DFT results

eta-Ta2N3 (space group Pnma) was studied in DFT-LDA, where its average DOS within approximately ±0.4 eV of the Fermi level equals 0.275 states/eV per atom.
Within GGA-PBE, monoclinic B₃Al₂P₅ (space group #5) is found to have an atomic volume of 15.0 Å³ per atom.
Within MACE-MPA-0 (machine-learned potential), tetragonal neodymium cuprate (Nd₂CuO₄) (space group #139) (+0.75% uniaxial strain along [001]) is found to have an atomic volume of 14.0 Å³ per atom. Experiment gives unstrained Nd2CuO4 (I4/mmm) a volume of 13.45 Å³/atom (20 K, diffraction).
HfZr2GeO8 (space group I-4) (-0.5% biaxial strain in the (001) plane) was studied in GGA-PBEsol, where its strain energy per atom equals 0.959 meV per atom and its average in-plane stress (tensile positive) equals -2.574 GPa.
Within r2SCAN meta-GGA, a sheet of SnCl2 is found to have an ionization energy of 6.89 eV.
tetragonal LaGdB₈C₄ (space group #139) was studied in DFT-LDA, where its D_calc equals 5.694 g/cm³, its mean nearest-neighbor separation equals 1.743 Å, its cell parameter a equals 5.845 Å, its c lattice constant equals 7.353 Å and its average nearest-neighbor distance at the 24-coordinate Gd site equals 2.924 Å.
orthorhombic hafnium orthosilicate (HfSiO₄) (space group #65) was studied in BLYP, where its atomic volume equals 10.7 Å³ per atom. In experiments on HfSiO4 (I41/amd), the volume is 10.73 Å³/atom (diffraction).
Within GGA-PBE, hexagonal Mg₃Au (space group #194) (-1.6% biaxial strain in the (0001) plane) is found to have a cell parameter a of 4.631 Å, a c lattice constant of 8.594 Å, a D_calc of 5.615 g/cm³, a mean nearest-neighbor separation of 2.743 Å, a shortest Mg–X distance (X in the first shell) of 2.674 Å and a longest center-to-vertex distance in the Mg coordination polyhedron of 3.058 Å. Experiment gives unstrained Mg3Au (DO_18, P63/mmc) a = 4.63, c = 8.44 Å.
tetragonal Li₂PbPBi (space group #99) was studied in GGA-PBE, where its average DOS within approximately ±0.2 eV of the Fermi level equals 0.369 states/eV per atom.
Within SevenNet-l3i5 (machine-learned potential), tetragonal HfVO₄ (space group #109) is found to have a frequency of the lowest Γ-point optical mode (negative values denote imaginary frequencies) of 97.61 cm^-1.
Within GGA-PBEsol, monoclinic CsO₃Cl (space group #11) (remark: without LO-TO splitting) is found to have a highest-frequency Γ mode without LO–TO splitting of 928 cm^-1.
Within HSE06 hybrid DFT, trigonal Al₄Se₃S (space group #156) is found to have a calculated electronic band gap of 1.89 eV.
Within vdW-DF-cx, rutile germanium oxide (at 12 GPa) is found to have an atomic volume of 9.3 Å³ per atom. As measured, GeO2 (P42/mnm) at ambient pressure has a volume of 9.20 Å³/atom (diffraction).
Within GGA-PBE, Bi2Sb2SeTe5 (space group Pm) is found to have a calculated electronic band gap of 0.45 eV.
scheelite lanthanum niobate (at 3 GPa) was studied in GGA-PBE (remark: without LO-TO splitting), where its highest-frequency Γ mode without LO–TO splitting equals 790 cm^-1. In the lab, LaNbO4 (C2/c) shows a highest zone-centre phonon of 803 cm⁻¹ (at room temperature, by Raman spectroscopy, on a polycrystal).
triclinic Rb₂V₂Al₂O₇ (space group #1) was studied in PBE+U, where its magnetic moment equals 0.31 μB per atom.
Within rev-vdW-DF2, trigonal CrTaS₂Se₂ (space group #156) is found to have an enthalpy of formation of -0.78 eV atom⁻¹.
Within GGA-PBE, a sheet of SnMoTe4 is found to have an average DOS within approximately ±0.2 eV of the Fermi level of 0.563 states/eV per atom.
Co (space group Fm-3m) (+0.5% uniaxial strain along [111]) was studied in DFT-LDA, where its atomic volume equals 10.0 Å³ per atom. In the lab, unstrained Co (Fm-3m) shows a volume of 11.13 Å³/atom (diffraction).
orthorhombic Mn₅NiSnGe (space group #38) was studied in GGA-PBEsol, where its average DOS within approximately ±0.2 eV of the Fermi level equals 0.879 states/eV per atom, its near-EF spin polarization equals 9.71 % and its highest spin magnetic moment among all atomic sites equals 1.964 μ_B.
tetragonal yttrium tantalate (YTaO₄) (space group #115) was studied in GGA-PBEsol (remark: doubtful), where its effective mass of electrons equals 0.65 m_0.
Within GGA-PBE, rhombohedral ScBi₂AlO₆ (space group #148) is found to have a mh* (harmonic average over directions) of 1.344 m_0.
Within rVV10, rhombohedral PbZnSeTe (space group #160) is found to have a cell parameter a of 4.344 Å, a c lattice constant of 24.32 Å, a D_calc of 6.005 g/cm³ and a mean nearest-neighbor separation of 2.739 Å.
Within PW91, cubic palladium monosilicide (PdSi) (space group #198) (on the lattice of CoSi) is found to have a calculated electronic band gap of 0.00 eV. When unstrained PdSi (B31, Pnma) is measured, the band gap is 0 eV (a metal, no gap).